DFT results

MACE-MPA-0 (machine-learned potential) run on HfLi2O3 in C2/m finished: ΔE vs. C2/c order = 25.99 meV atom⁻¹
r²SCAN run on Zr5CuSn3 in P63/mcm, -1.5% uniaxial strain along [0001] finished: DOS near EF (about ±0.4 eV) = 0.726 states/eV per atom, strain energy Es = 3.084 meV atom⁻¹, uniaxial stress σ (positive in tension) = -3.060 GPa
LDA run on gray selenium (Se), 0.5 GPa finished: theoretical Eg (direct) = 0.327 eV; vs measured: Se (P3221) at ambient pressure: smallest direct gap 1.95 eV (at an unstated temperature)
r²SCAN run on Ni3PtGe4 in Pm, (001)-plane biaxial strain: +4.5% (remark: doubtful: it includes the strain energy of another functional's geometry) finished: strain energy Es = 53.54 meV atom⁻¹
PBE run on SnZr2HfO8 in P-4m2 finished: E_f = -3.0 eV/atom
r²SCAN run on Pb2Se2VO8Cl in P2_1 finished: average volume per atom = 16 Å³/atom; vs measured: volume 15.75 Å³/atom (293 K, diffraction)
HSE06 run on Ag2CO3 in C2/c finished: theoretical bandgap energy = 2.9 eV; vs measured: Ag2CO3 (monoclinic, P21/m): band gap 2.5 eV
SCAN run on Nb2Ba2O7 in Cmc2_1, in the Sr2Nb2O7 lattice finished: orientationally averaged effective hole mass (harmonic average) = 1.602 m_0
BLYP run on SiGe5N8 in Pm, +0.75% biaxial strain in the (010) plane finished: effective mass of electrons = 0.30 m_0
WC run on NiCoFeTi in P4mm finished: theoretical bandgap energy = 0.0 eV
rev-vdW-DF2 run on L12 Sn3La finished: average volume per atom = 29 Å³/atom; vs measured: volume 27.34 Å³/atom (diffraction)
PBEsol run on Al2InSb3 in P3m1, 3 GPa finished: theoretical Eg (direct) = 0.936 eV
PBE+D3(BJ) run on TlIn2P3 in P3m1, +4.5% uniaxial strain along [1-100] finished: average volume per atom = 27 Å³/atom
PBEsol run on ZnCd3S4 in P-43m, (001)-plane biaxial strain: -0.5% finished: strain energy Es = 0.211 meV atom⁻¹, mean in-plane normal stress in the tension-positive convention = -0.293 GPa
PBEsol run on Cs2AuBiI6 in P4/mmm finished: average volume per atom = 43 Å³/atom
PET-MAD-S 1.6 (machine-learned potential) run on YSc2In2N5 in I4mm finished: average volume per atom = 13 Å³/atom